Simulation summary

SevenNet-0 (machine-learned potential) run on RuCu3 in Pm-3m finished: formation energy = 0.3 eV per atom
r2SCAN+SOC run on TiInSi in Cmcm finished: formation energy = -0.3 eV per atom
r2SCAN meta-GGA run on MoGeC2 in P3m1 finished: formation energy = 0.4 eV per atom
WC run on Ca3Mg in Pm-3m finished: formation energy = 0.0 eV per atom
r2SCAN+rVV10 run on Co3In2Ge in Cmmm finished: formation energy = 0.2 eV per atom
HSE06 hybrid DFT run on Ta4NbBi in Amm2 finished: formation energy = 0.1 eV per atom
r2SCAN+SOC run on AgTlTe in P-6m2 (remark: doubtful: it includes the strain energy of another functional's geometry) finished: formation energy = -0.2 eV per atom; vs lab value: AgTlTe (Pnma): formation enthalpy -64 kJ/mol (at 298 K, by electromotive force measurements)
SOGGA11 run on PdAuCu in I4mm (remark: doubtful: it relaxed to a cell whose proportions differ from the given one's by over 8%) finished: formation energy = -0.1 eV per atom
r2SCAN+SOC run on Ta2NbIr in P4_2/mmc finished: formation energy = -0.5 eV per atom
HSE06 hybrid DFT run on MnFe2Pb3 in Cmmm finished: formation energy = 0.2 eV per atom
DFT (PBEsol) run on InNbCu4 in F-43m finished: formation energy = 0.1 eV per atom
rev-vdW-DF2 run on MgNa2SnTe4 in I-4 finished: formation energy = -0.6 eV per atom
MACE-MPA-0 (machine-learned potential) run on Nb5WC3 in P3m1 finished: formation energy = -0.4 eV per atom
SG4 run on MgCaScIn in F-43m finished: formation energy = -0.3 eV per atom
r2SCAN+D3(BJ) run on BeAg2TiS4 in I-42m finished: formation energy = -0.9 eV per atom
r2SCAN meta-GGA run on Hf4AuZn in Cmmm finished: formation energy = -0.3 eV per atom
r2SCAN+rVV10+SOC run on ZrPtS3Te in P3m1 finished: formation energy = -1.1 eV per atom
r2SCAN meta-GGA run on kesterite CuAgZnSnS4 finished: formation energy = -0.5 eV per atom
PET-OMat-S (machine-learned potential) run on TaV3P2 in I4mm finished: formation energy = -0.7 eV per atom
r2SCAN meta-GGA run on Cu2GaBTe2Se2 in C2 finished: formation energy = -0.2 eV per atom
HSE06 hybrid DFT run on GaAl2BP4 in R3m finished: formation energy = -0.4 eV per atom
optB86b-vdW run on Ag2GeS2Se in Cmc2_1 (remark: doubtful: it includes the strain energy of another functional's geometry) finished: formation energy = -0.2 eV per atom
SCAN run on K2Na2SnO4 in C2/m (remark: doubtful: it includes the strain energy of another functional's geometry) finished: formation energy = -1.7 eV per atom
TM run on Ti3GaAl2 in Cmmm finished: formation energy = -0.5 eV per atom